Calculated properties

crystal & space group & system & functional & result & measured \\
\hline
NbNi2 & #139 & - & r²SCAN & shear modulus of elasticity 72.5 GPa; Young's modulus E 196 GPa & - \\
Fe4Co2SiP & #115 & - & r2SCAN+rVV10 & ρ 7.82 g/cm³; formation energy ΔE_cp relative to the most competing phases 69 meV/atom; cohesive energy (E_coh) 5.04 eV per atom; Fermi-level density of states 0.23 per eV per atom & - \\
LiVI3 & #161 & - & PBE & calculated VBM–CBM gap 0.76 eV & - \\
YHTe & P-6m2 & - & r2SCAN+rVV10 & volume per atom 19.4 A^3/atom & - \\
Ba12Ni2Sn5 & #174 & - & r²SCAN & heat of formation -0.53 eV per atom & - \\
K2Co3V2O8(OH)2 & #12 & - & r2SCAN+U & calculated smallest valence-to-conduction band separation at the same k-point 3.00 eV & - \\
Li2MgSi & #216 & - & r²SCAN & ρ 1.72 g/cm³; formation energy ΔE_cp relative to the most competing phases 17 meV/atom; cohesive energy (E_coh) 2.65 eV per atom & - \\
TlGaS2 & #140 & - & r2SCAN+rVV10 & mass of sulfur liberated in step 1 relative to initial sample mass 9.5 % & - \\
La4O4SeS & #12 & - & PBE & formation energy ΔE_cp relative to the most competing phases 5 meV/atom & - \\
Li4TiSe4 & #121 & - & r2SCANh & calculated VBM–CBM gap 2.96 eV & - \\
Ca2Hf5O12 & #1 & - & PBE & ρ 8.01 g/cm³; formation energy ΔE_cp relative to the most competing phases 15 meV/atom; cohesive energy (E_coh) 7.24 eV per atom & - \\
Gd2N2H & #8 & - & r²SCAN & total magnetic moment per atom 0.00 μ_B/atom & - \\
KCr2F5 & #123 & - & PBE & total magnetic moment per atom 0.00 μ_B/atom & - \\
BaAg2TiSe4 & #13 & - & PBEsol & heat of formation -0.96 eV per atom & - \\
FeBr3 & #58 & - & r2SCAN+U+rVV10 & volume per atom 25.8 A^3/atom & - \\
LaBiS3 & #62 & - & HSE06+D3 & calculated VBM–CBM gap 2.37 eV & - \\
KPdI3 & P2/m & - & r2SCAN+rVV10 & heat of formation -0.77 eV per atom & - \\
tetragonal MoGe2 & - & spin polarization neglected & r²SCAN & volume per atom 15.0 A^3/atom & MoGe2 (Pnma): volume 15.65 Å³/atom (diffraction) \\
Sc6Tl2B & #164 & - & r²SCAN & volume per atom 21.6 A^3/atom & - \\
BaFe4O7 & #6 & - & r2SCAN+U & largest atom-resolved magnetic moment 3.80 Bohr magnetons; magnetic polarization J 0.00 T; energy change from FM to the most stable non-FM ordering -209 meV per magnetic atom & - \\
La8Ni4Al4I3 & P-6m2 & - & PBEsol, at 300 K with vibrations & PBEsol volume at room temperature including vibrational effects 29.47 A^3/atom & - \\
Cr2ReO6 & #162 & - & r²SCAN & heat of formation -2.08 eV per atom & - \\
Ca2NCl & #166 & - & HSE06 & calculated smallest valence-to-conduction band separation at the same k-point 3.50 eV & - \\
Y2SiIBr & P3m1 & gap: HSE06, wavelength: 1310, thickness: 500 & r2SCAN+rVV10 with independent particles and HSE06's gap & high-frequency dielectric constant ε_∞ in the independent-particle approximation 11.74 & - \\